Calculated properties

formula, symmetry, case, observed, theory, result
MgZn3Se3Te, "Amm2, orthorhombic", -, -, GGA-PBEsol, volume 24.7 Å³ per atom
CoGa2Se4, I-42m, -, -, GGA-PBEsol, calculated band gap 0.18 eV
MgScPt, "I4mm, tetragonal", -, -, LDA, formation energy -0.79 eV per atom
Cd2Ge2P3As, C2, -, -, vdW-DF3-opt1, calculated band gap 0.37 eV
KAgSe, "P4/nmm, tetragonal", sheared by +1.8% between the [001] and [110] axes, -, DD-r²SCANH, calculated band gap 1.90 eV
delafossite copper aluminum oxide, "R-3m, rhombohedral", ε_biax = -3% in the (11-20) plane, unstrained CuAlO2 (R-3m): volume 10.04 Å³/atom (diffraction), rigid-ion Morse (force field), volume 9.4 Å³ per atom
GeSnO3, "R-3c, rhombohedral", -, -, r²SCAN, lowest optical phonon at the zone centre (negative if imaginary) -116.6 cm⁻¹; mean electronic relative permittivity 6.100; long-wavelength refractive index (mean over directions) 2.470; birefringence (extraordinary less ordinary index) -0.069
Mg6ZrTe8, Fm-3m, -, -, r²SCAN, calculated smallest direct gap 0.765 eV